Simulation summary

[HSE06] CdZnSeTe (space group P3m1, no. 156), ε_biax = +1.5% in the (10-10) plane: calculated Eg^dir = 1.395 eV
[PBEsol] Na2SiMoO6 (space group R-3, no. 148): calculated Eg^dir = 1.546 eV
[HSE06@PBE] Ta2O5 (space group Cmmm): calculated Eg^dir = 4.535 eV; vs measured: Ta2O5 (Amm2): band gap = 4.0 eV (powder, diffuse reflectance)
[PBEsol0] MgZrO3 (space group P4mm): calculated Eg^dir = 4.898 eV
[PBEsol] GaAlNP (space group Pmc2_1, no. 26), ε_biax = +1.5% in the (001) plane (remark: doubtful: the gap is so narrow that the bands may be crossed or inverted): calculated Eg^dir = 0.243 eV
[r2SCAN] CuAu-ordered GaAlN2 (space group P-4m2, no. 115), uniaxial ε_[001] = -3%, ε⊥ = 0: calculated Eg^dir = 3.627 eV
[HSE06@PBE] LiBiO3 (space group R-3c): calculated Eg^dir = 1.545 eV; vs measured: LiBiO3 (Pccn): optical gap = 1.8 eV (diffuse reflectance)
[HSE06] Pb5SnSe6 (space group P2/m, no. 10), ε_biax = -0.8% in the (010) plane: calculated Eg^dir = 0.423 eV
[PBE+D3(BJ)] SnPtS4 (space group P2/m, no. 10), ε_biax = +1% in the (001) plane: calculated Eg^dir = 1.160 eV
[GW (G0W0@PBE)] GeSiO4 (space group Cmmm, no. 65): calculated Eg^dir = 5.544 eV
[PBE] TiSiC2 (space group P3m1, no. 156), ε_biax = -1.2% in the (0001) plane: calculated Eg^dir = 1.017 eV
[HSE06@PBE] Ga2PAs (space group P3m1, no. 156), ε_biax = -2% in the (10-10) plane: calculated Eg^dir = 1.411 eV; vs measured: GaP0.5As0.5 (alloy, F-43m): smallest direct gap = 2.04 eV (polycrystal, 1e+17 carriers per cm³, 300 K, electroreflectance)
[HSE06@PBE] Na3SbO4 (space group P-43n, no. 218), ε_biax = -1% in the (111) plane: calculated Eg^dir = 4.087 eV
[r2SCAN] Sc5In2N7 (space group C2/m, no. 12): calculated Eg^dir = 1.331 eV
[r2SCAN] rutile MgF2 (space group P42/mnm), -0.5% biaxial strain in the (001) plane: calculated Eg^dir = 8.077 eV; vs measured: unstrained MgF2 (P42/mnm): band gap = 12.4 eV (reflectance)
[PBE0@PBE] Bi3AlO6 (space group R3, no. 146), +3% biaxial strain in (0001), no Poisson relaxation: calculated Eg^dir = 4.273 eV
[HSE06@PBE] In2PBr (space group P-6m2): calculated Eg^dir = 1.063 eV
[PW91] Be2Zn2STe3 (space group Cm, no. 8), ε_biax = +3% in the (001) plane: calculated Eg^dir = 1.205 eV
[HSE06@PBE] InPS4 (space group I-4, no. 82), ε_biax = -1.5% in the (100) plane: calculated Eg^dir = 3.465 eV; vs measured: unstrained InPS4 (I-4): band gap = 3.44 eV
[HSE06] CdZnO2 (space group P3m1), +4.5% biaxial strain in the (0001) plane: calculated Eg^dir = 1.492 eV
[PBE0@PBE] YAlGa4N6 (space group Cm, no. 8): calculated Eg^dir = 3.954 eV
[HSE06@PBE] 1T-HfS2 (space group P-3m1, no. 164): calculated Eg^dir = 2.783 eV
[PBE0@PBE] Sb2Se2Te (space group R-3m, no. 166), ε_biax = +1% in the (0001) plane: calculated Eg^dir = 0.837 eV
[SCAN] ScBN2 (space group P3m1): calculated Eg^dir = 2.701 eV